Calculated properties

Task: estimate the HSE06 hybrid DFT result for BeCd₃S₂Te₂ (R3m, #160).
Answer: heat of formation -0.6 eV atom⁻¹

Q: What does DFT (PBEsol) give for O₁₂TaV₅ (C2/m, #12)?
A: The heat of formation is -2.6 eV atom⁻¹.

Task: estimate the r2SCAN meta-GGA result for HT-GePtTi (Pnma, #62).
Answer: heat of formation -0.8 eV atom⁻¹

Q: What does HSE06 hybrid DFT give for MoNb₂Ta (Fm3̄m, #225)?
A: The heat of formation is 0.0 eV atom⁻¹.

Task: estimate the DFT (PBEsol) result for CaAuHg3 (I4mm).
Answer: heat of formation -0.4 eV atom⁻¹

Task: estimate the MACE-MPA-0 (machine-learned potential) result for Ba₄Se₁₀Zr₃ (I4/mmm, #139).
Answer: heat of formation -1.6 eV atom⁻¹

Q: What does HSE06+D3(BJ) give for BrClH₄Hg₂P₂ (Pmm2, #25) (remark: doubtful: it includes the strain energy of another functional's geometry)?
A: The heat of formation is -0.3 eV atom⁻¹.

Q: What does DFT (PBEsol) give for MoNiO₆V₂ (R3, #146) (remark: not the ground state)?
A: The heat of formation is -1.9 eV atom⁻¹.

Q: What does r2SCAN meta-GGA give for HgPb₂S₆Sn₃ (C2/m, #12)?
A: The heat of formation is -0.4 eV atom⁻¹.

Task: estimate the HSE06 hybrid DFT result for ordered AuAlSe₀.₅S₁.₅ (C2, #5).
Answer: heat of formation -0.7 eV atom⁻¹

Task: estimate the HSE06 hybrid DFT result for Ca2Co3P (R-3m) (remark: doubtful: it includes the strain energy of another functional's geometry).
Answer: heat of formation -0.1 eV atom⁻¹

Q: What does PBEsol+D3(BJ) give for Hg₆S₄SeTe (P3m1, #156) (remark: doubtful: it includes the strain energy of another functional's geometry)?
A: The heat of formation is -0.1 eV atom⁻¹.

Q: What does r2SCAN meta-GGA give for N₄Sc₂Zr₃ (P3̄m1, #164)?
A: The heat of formation is -1.9 eV atom⁻¹.

Q: What does DFT-LDA give for Co₃Ni₄Pt₃ (P3m1, #156) (remark: doubtful: it includes the strain energy of another functional's geometry)?
A: The heat of formation is 0.1 eV atom⁻¹.

Task: estimate the DFT (PBEsol) result for Rb2Na2Au2SbP (Pm).
Answer: heat of formation -0.4 eV atom⁻¹

Q: What does PET-MAD-S 1.6 (machine-learned potential) give for AlF₆Rb₃ (I4/m, #87)?
A: The heat of formation is -3.4 eV atom⁻¹.

Task: estimate the r2SCAN meta-GGA result for GeIrF6 (P3).
Answer: heat of formation -1.9 eV atom⁻¹

Q: What does DFT (PBEsol) give for silver copper sulfide (AgCuS) (Pnma, #62)?
A: The heat of formation is -0.1 eV atom⁻¹.

Q: What does BEEF-vdW give for C₂MnMo₃Sn₂ (P3m1, #156) (remark: doubtful: it includes the strain energy of another functional's geometry)?
A: The heat of formation is 0.0 eV atom⁻¹.

Task: estimate the MS-B86bl result for MnPt6In (P4/mmm).
Answer: heat of formation -0.4 eV atom⁻¹

Task: estimate the MS2 result for B₃Cr (R3̄m, #166) (remark: doubtful: it includes the strain energy of another functional's geometry).
Answer: heat of formation -0.2 eV atom⁻¹

Task: estimate the AM05 result for Cu₂Ta (Immm, #71) (remark: doubtful: it includes the strain energy of another functional's geometry).
Answer: heat of formation 0.1 eV atom⁻¹

Measurements on HfPt (Cmcm) find a formation enthalpy of -226 kJ/mol (experimental value quoted from Gachon et al.).
Q: What does PET-OMat-S (machine-learned potential) give for HfPt (Pmma, #51)?
A: The heat of formation is -1.0 eV atom⁻¹.

Task: estimate the PBEsol+D3(BJ) result for AgAuS (C2/c, #15) (remark: doubtful: it includes the strain energy of another functional's geometry).
Answer: heat of formation 0.1 eV atom⁻¹